Calculated properties

| Formula | Symmetry | System | Theory | Remark | Result | lab value |
|---|---|---|---|---|---|---|
| C4H5BrClN3 | P-1, triclinic | +4.5% biaxial strain in the (001) plane | r²SCAN+rVV10 | - | electron effective mass 3.18 electron masses | - |
| SrMn2Te3 | P-3m1, trigonal | - | MS2 | not the ground state | largest spin moment on one atom 4.338 μB | - |
| V2Mn | I4/mmm, tetragonal | - | RPA@PBEsol | doubtful: it includes the strain energy of another functional's geometry | formation energy -0.23 eV per atom | - |
| NbHfPt2S8 | C2/m, monoclinic | - | r²SCAN+rVV10 | - | density 6.368 g/cm³; mean distance to the nearest neighbour 2.440 Å; lattice constant a 23.12 Å; lattice constant b 3.513 Å; lattice constant c 6.106 Å; β of the conventional cell 105.2 ° | - |
| Zr3ZnP | Cmcm, orthorhombic | - | PET-MAD-S 1.6 (machine-learned potential) | doubtful: it relaxed to a cell whose proportions differ from the given one's by over 8%; without LO-TO splitting | highest zone-center phonon 435 cm⁻¹ | - |
| SiSn | P4122 | - | GFN1-xTB (tight binding) | - | volume 26.8 Å³ per atom | - |
| β-GaSe | P6_3/mmc, hexagonal | +1% uniaxial strain along [11-20] | MACE-MPA-0+D3(BJ) (machine-learned potential) | - | volume 25.0 Å³ per atom | unstrained GaSe (P63/mmc): volume 24.13 Å³/atom (diffraction) |
| α-As2Te3 | - | +4.5% shear strain between [001] and [010] | r²SCAN+rVV10 | - | computed smallest direct gap 0.535 eV | unstrained As2Te3 (C2/m): band gap 1.0 eV (298 K) |
| Al5CuSe6S2 | R3m, rhombohedral | - | HSE06 | - | computed smallest direct gap 1.848 eV | - |
| PbRu2S6 | P-31m, trigonal | at 2 GPa | PBEsol | - | volume 17.9 Å³ per atom | - |
| LiCd2GaS4 | I-4, tetragonal | - | PBEsol | - | lowest optical phonon at the zone centre (negative if imaginary) 62.60 cm⁻¹ | - |
| MnAu5 | Pmmn, orthorhombic | +1.2% biaxial strain in the (100) plane | PBEsol | - | volume 16.6 Å³ per atom | - |
| Ag | Fm-3m, cubic | - | r2SCAN | - | bulk modulus 103 GPa | bulk modulus 100 GPa (fcc, commercial purity) |
| CPb3 | Pmmn, orthorhombic | - | PBEsol | - | volume 27.9 Å³ per atom | - |
| Pd4Mg3Al | P4/mmm, tetragonal | P4/mmm order with 50% unlike pairs | AM05 | - | density of states within about 0.4 eV of the Fermi level 0.364 states/eV per atom | - |
| ordered CaZr0.5Ti0.5O3 | P4/mmm, tetragonal | - | PBEsol | - | formation energy -3.19 eV per atom | - |
| ScAg3As2O8 | C2/m | +2.4% biaxial strain in the (100) plane, other dimensions held | v2-sregTM | doubtful | hole mass (harmonic mean over directions) 3.994 m_e | - |
| Ti4RuRh | P4/mmm, tetragonal | - | PET-OMat-S (machine-learned potential) | - | shear modulus (Hill average) 74.92 GPa; Young's modulus (Hill average) 193.8 GPa; elastic constant C11 263.4 GPa; elastic constant C12 108.8 GPa; elastic constant C13 105.6 GPa; elastic constant C33 243.2 GPa | - |
| SrMg2As2O8 | R-3, rhombohedral | - | MACE-MPA-0 (machine-learned potential) | - | volume 12.6 Å³ per atom | - |
| Zr4TiMoN6 | Amm2, orthorhombic | - | PET-OMat-S (machine-learned potential) | - | shear modulus (Hill average) 126.3 GPa; Young's modulus (Hill average) 322.5 GPa; Poisson's ratio (Hill average) 0.277; longitudinal speed of sound in a polycrystal 7.512 km/s; transverse speed of sound in a polycrystal 4.175 km/s; elastic Debye temperature 616.6 K | - |
| moganite (SiO2) | C2/c, monoclinic | -1.6% biaxial strain in the (010) plane | PBEsol | - | volume 12.6 Å³ per atom | unstrained SiO2 (C2/c): volume 12.67 Å³/atom (298 K, diffraction) |
| C7F5N | Pc, monoclinic | - | rVV10 | - | formation energy -0.53 eV per atom | - |
| Fe6InSi | R-3m, rhombohedral | - | r2SCAN | - | density 7.846 g/cm³; mean distance to the nearest neighbour 2.395 Å; lattice constant a 4.168 Å; lattice constant c 20.18 Å; mean distance from the In site to its 14 nearest neighbours 2.761 Å | - |
| Si | I4/mmm, tetragonal | - | rVV10 | - | density of states within about 0.2 eV of the Fermi level 0.420 states/eV per atom | - |
| C2N2O6S2 | C2/c, monoclinic | at 1.5 GPa | r²SCAN+rVV10 | - | electron effective mass 3.33 electron masses | - |
| ZnS | Cmcm, orthorhombic | - | PET-OMat-S (machine-learned potential) | doubtful: it includes the strain energy of another functional's geometry | formation energy -0.44 eV per atom | ZnS (phase not stated): formation enthalpy -202.9 kJ/mol (298 K) |
| GaSiO3 | P-31m | +0.75% shear strain between [1-100] and [0001] | GW (G0W0 from HSE06) | - | computed smallest direct gap 7.040 eV | - |
| Au4Ga3Bi3 | P3m1, trigonal | - | r²SCAN+SOC | - | density of states within about 0.2 eV of the Fermi level 0.394 states/eV per atom | - |
| TiNAt | Pmmn, orthorhombic | - | vdW-DF2 | without LO-TO splitting | highest zone-center phonon 560 cm⁻¹ | - |
| LaSO | Cmce, orthorhombic | -3.6% biaxial strain in the (010) plane, other dimensions held | PBEsol+D3(BJ) | - | electron effective mass 0.61 electron masses | - |
| Ti3Nb3Pb2 | R32, rhombohedral | - | MS0 | - | density of states within about 0.2 eV of the Fermi level 1.185 states/eV per atom; spin polarisation near the Fermi level 7.18 %; largest spin moment on one atom 0.403 μB | - |
| Sr2InBi5 | Cmmm | +6.75% shear strain between [100] and [010] | r2SCAN | - | shear stress 1.553 GPa | - |